First-principles data

GaSrZn3 [I4mm] was studied in DFT-PBEsol, where its electronic density of states near the Fermi level (within about 0.4 eV) equals 0.440 states/eV per atom.

D022 niobium trialuminide was studied in OFR2, where its electronic density of states near the Fermi level (within about 0.4 eV) equals 0.175 states/eV per atom.

Within OFR2, a neutral boron interstitial defect (B_i) in AgAu5 [Amm2] (36-atom cell) is found to have an electronic density of states near the Fermi level (within about 0.4 eV) of 0.285 states/eV per atom.

Within DFT-HSE06, gold on the silver site (AuAg) (next to 6 Ag, 2 Ba and 4 Zn) in Ag7BaZn5 [Cm] (1 in 14) is found to have an electronic density of states near the Fermi level (within about 0.4 eV) of 0.319 states/eV per atom.

Iridium on the silicon site (IrSi) (10-fold site) in Nb5Si3 (pentaniobium trisilicide) [Fmmm] (1 in 12) was studied in DFT-r2SCAN, where its electronic density of states near the Fermi level (within about 0.4 eV) equals 0.429 states/eV per atom.

C7GeSi7W [Cm] (close pair) was studied in DFT-r2SCAN, where its electronic density of states near the Fermi level (within about 0.4 eV) equals 0.169 states/eV per atom.

A neutral Sn vacancy (site 2 of 3) in Ca2RhIr3Sn4 [P-4m2] (30-atom cell) was studied in SG4, where its electronic density of states near the Fermi level (within about 0.4 eV) equals 0.487 states/eV per atom.

Within GFN1-xTB (tight binding), 1T-niobium diselenide is found to have an electronic density of states near the Fermi level (within about 0.4 eV) of 1.026 states/eV per atom.

Sc6Zn6Sn2Si [C2/m] was studied in vdW-DF2, where its electronic density of states near the Fermi level (within about 0.4 eV) equals 0.744 states/eV per atom.

A neutral Ga vacancy in Zn2Ga2Al3 [P-1] (28-atom cell) was studied in DFT (LDA), where its electronic density of states near the Fermi level (within about 0.4 eV) equals 0.372 states/eV per atom.

PdRuSb [F-43m] was studied in DFT-r2SCAN, where its electronic density of states near the Fermi level (within about 0.4 eV) equals 0.573 states/eV per atom, its polycrystalline shear modulus in the Voigt-Reuss-Hill approximation equals 48.89 GPa, its E_Hill equals 133.1 GPa, its second-order elastic constant C11 equals 226.4 GPa, its second-order elastic constant C12 equals 126.1 GPa and its second-order elastic constant C44 equals 48.05 GPa.

The neutral cobalt vacancy (VCo) in CoCr2 [I4/mmm] (27-atom cell) was studied in MS-PBEl, where its electronic density of states near the Fermi level (within about 0.4 eV) equals 0.873 states/eV per atom.

The neutral rhodium vacancy (VRh) in Al5HfRh2 [I4/mmm] (40-atom cell) was studied in DFT-PBEsol, where its electronic density of states near the Fermi level (within about 0.4 eV) equals 0.375 states/eV per atom.

Within HSEsol, a neutral carbon interstitial defect (C_i) in Ge3Ta2Ti3 [P63/mcm] (32-atom cell) is found to have an electronic density of states near the Fermi level (within about 0.4 eV) of 0.432 states/eV per atom.

Ag4AlBa2Ga3 [C222] was studied in DFT-PBEsol, where its electronic density of states near the Fermi level (within about 0.4 eV) equals 0.596 states/eV per atom.

Bi3La4Te [I4/mmm] was studied in r²SCAN+rVV10, where its electronic density of states near the Fermi level (within about 0.4 eV) equals 0.333 states/eV per atom.

GeMn3 [P63/mmc] was studied in DFT-PBEsol, where its electronic density of states near the Fermi level (within about 0.4 eV) equals 1.229 states/eV per atom, its spin polarization ratio near the Fermi energy equals 40.01 % and its maximum spin magnetic moment on a single atom equals 1.462 Bohr magnetons. In the lab, it shows an ordered moment of 2.5 μB (for Mn, roughly, at 100 K, by neutron diffraction, on a powder).

Within DFT-r2SCAN, Ni substituting for Pt in PtCu3 [Pm-3m] (1 in 8) is found to have an electronic density of states near the Fermi level (within about 0.4 eV) of 0.514 states/eV per atom.

Within DFT-HSE06, a neutral magnesium-on-gold antisite (MgAu) in Au2BaGaMg [I-4m2] (25-atom cell) is found to have an electronic density of states near the Fermi level (within about 0.4 eV) of 0.465 states/eV per atom.

ordered Zr0.5Ti0.5Ni2 [Cmmm] was studied in DFT-PBEsol, where its electronic density of states near the Fermi level (within about 0.4 eV) equals 0.890 states/eV per atom and its alloy formation enthalpy from the I4/mmm parent compounds TiNi2 and ZrNi2 equals 22.39 meV/atom.

Within DFT-HSE06, bismuth on the antimony site (BiSb) in AuSb [Pnma] (1 in 16) is found to have an electronic density of states near the Fermi level (within about 0.4 eV) of 0.313 states/eV per atom.

CuGaSc [Pnma] was studied in DFT-r2SCAN, where its electronic density of states near the Fermi level (within about 0.4 eV) equals 0.500 states/eV per atom.

Within v2-sregTM, the neutral magnesium vacancy (VMg) (11-fold site) in In2Mg4N [I41/amd] (28-atom cell) is found to have an electronic density of states near the Fermi level (within about 0.4 eV) of 0.264 states/eV per atom.

ordered HfAs0.5P0.5 [P63/mmc] was studied in DFT-HSE06, where its electronic density of states near the Fermi level (within about 0.4 eV) equals 0.202 states/eV per atom.